First-principles data

* In3PSb2 [P3m1], Mg substituting for In (next to 1 P and 3 Sb), 1 in 12: PBE a-axis lattice constant 4.490 Å, c 11.22 Å, average distance from the dopant site to its 4 nearest neighbors 2.720 Å, volume change per atom -1.112 %
* AlGa2InO6 [R3, rhombohedral], v(O)^{×} (site 1 of 2), 40-atom simulation cell, with respect to the elemental phases: MACE-MPA-0 (machine-learned potential) formation energy E_f 4.66 eV
* CdZn2O3 [Imm2], (010) surface, 20.0 Å film: PBEsol mean nearest-neighbor separation 1.984 Å, film thickness (nucleus to nucleus) 18.70 Å, minimum nearest-neighbour distance 1.858 Å
* InLuO8Ta2 [P2, monoclinic], Hf(Lu), 1 out of 4: optB88-vdW calculated max. energy gap near E_F 3.574 eV, calculated gap between the highest occupied and lowest unoccupied levels 0.000 eV
* ClF4Ge4N [Cm, monoclinic], nanosheet, 1 monolayer: rVV10 (remark: doubtful) electron affinity χ 2.36 eV
* N2NbTa(11-20) [P-6m2, hexagonal], slab thickness = 10.3 Å: PBEsol E_surf 2.89 J/m²
* CdI6Pb2 [P3m1, trigonal]: LDA calculated max. energy gap near E_F 1.794 eV, calculated gap between the highest occupied and lowest unoccupied levels 1.794 eV
* GaLi2Pd(110) [F-43m, cubic], slab thickness = 10.6 Å: PBE E_surf 0.95 J/m²
* In2PAs [I-42d]: optB88-vdW (remark: doubtful: it includes the strain energy of another functional's geometry) ΔE_f -0.23 eV per atom
* B2 RuTi: r2SCAN+rVV10 (remark: doubtful: it includes the strain energy of another functional's geometry) ΔE_f -0.84 eV per atom; vs observed: formation enthalpy = -154 kJ/mol (calorimetry)
* GeTe4Zr [Cmc2_1, orthorhombic]: PET-OMat-S (machine-learned potential) volume per atom 31.5 Å³ per atom; vs observed: volume = 29.04 Å³/atom (150 K, diffraction)
* CoAg [P-6m2]: PBE (remark: doubtful) DOS near E_F (about ±0.2 eV) 1.008 states/eV per atom
* CdMg2SSe2 [Cmc2_1, orthorhombic]: PBEsol electron band mass 0.18 m_0
* NiCu3 [C2/m], (010) surface, 7.5 Å film: WC (remark: doubtful) DOS near E_F (about ±0.2 eV) 0.457 states/eV per atom
* CGeSi2(11-20) [P3m1, trigonal], slab thickness = 6.9 Å: PET-OMAD-S (machine-learned potential) E_surf 0.55 J/m²
* C3Ta2Ti(001) [Immm, orthorhombic], slab thickness = 14.1 Å: PBEsol DOS near E_F (about ±0.2 eV) 0.320 states/eV per atom
* B2 AlNi [Pm-3m], (110) surface, 4.1 Å film: LDA DOS near E_F (about ±0.2 eV) 0.701 states/eV per atom
* ZnTe [F-43m]: PBE electron band mass 0.08 m_0; vs observed: electron mass = 0.13 m_e
* α-lead(II) oxide: PBEsol (remark: doubtful: it includes the strain energy of another functional's geometry) ΔE_f -1.14 eV per atom; vs observed: formation enthalpy = -219.4 kJ/mol, or -1.137 eV/atom (298 K, Kubaschewski thermochemical tables)
* GeSe2Sn [Pmc2_1, orthorhombic], nanosheet, 1 monolayer: LDA (remark: doubtful) electron affinity χ 3.61 eV
* PtPdZn2 [Pmmm]: PBE (remark: doubtful: it includes the strain energy of another functional's geometry) ΔE_f -0.54 eV per atom
* CrMoN4W2 [Cm, monoclinic]: PBEsol ΔE_f -0.47 eV per atom
* indium antimonide, (100)-oriented slab, t ≈ 12 Å, outermost Sb atoms replaced with N: rev-vdW-DF2 (remark: doubtful) DOS near E_F (about ±0.2 eV) 0.342 states/eV per atom
* Mg2O4Zr [I-42d, tetragonal]: PBEsol volume per atom 13.5 Å³ per atom